Calculations on a sheet of Sb2S3 (-1% biaxial strain in its plane) with DFT-PBE yield a strain-induced change in total energy of 1.291 meV/atom and a mean in-plane 2D stress (positive = tensile) of -0.524 N/m.
As measured, unstrained MgSiN2 (wurtzite-derived orthorhombic, Pna21) has a highest zone-centre phonon of 1026 cm⁻¹ (powder, Raman). With PET-OMat-S+D3(BJ) (machine-learned potential), we obtain for MgSiN2 [R3m] (-3% biaxial strain parallel to (0001)) (remark: without LO-TO splitting) a maximum zone-center phonon frequency (no LO-TO splitting) of 1084 cm-1.
Calculations on LiBiCr4O8 (lithium bismuth chromium oxide) [I-4m2] ([100] axis strained uniaxially by +3.6%) with DFT-PBEsol (remark: doubtful) yield a hole conductivity effective mass (directional harmonic mean) of 1.752 m_e.
With r²SCAN+D3(BJ), we obtain for AuBiCl4 (gold bismuth chloride) [Cmmm] (pressure: 3 GPa) a volume per atom of 26.4 Å^3/atom.
With DFT-PBE, we obtain for Fe2AgCo intermetallic [Cmmm] (constrained to the Fe2RhCo lattice) a calculated energy gap of 0.00 eV.
Calculations on TiAgAl2 intermetallic [P4/mmm] with LAK yield a volume per atom of 16.5 Å^3/atom.
With DFT-r2SCAN, we obtain for Si4GeCSn2 [Cm] (+1.5% biaxial strain parallel to (001)) a volume per atom of 21.2 Å^3/atom.
Calculations on wurtzite BP [P6_3mc] (+0.5% biaxial strain parallel to (0001)) with GFN1-xTB (tight binding) yield a hole conductivity effective mass (directional harmonic mean) of 0.289 m_e, a strain-induced change in total energy of 0.786 meV/atom and an average in-plane stress (tensile positive) of 2.088 GPa.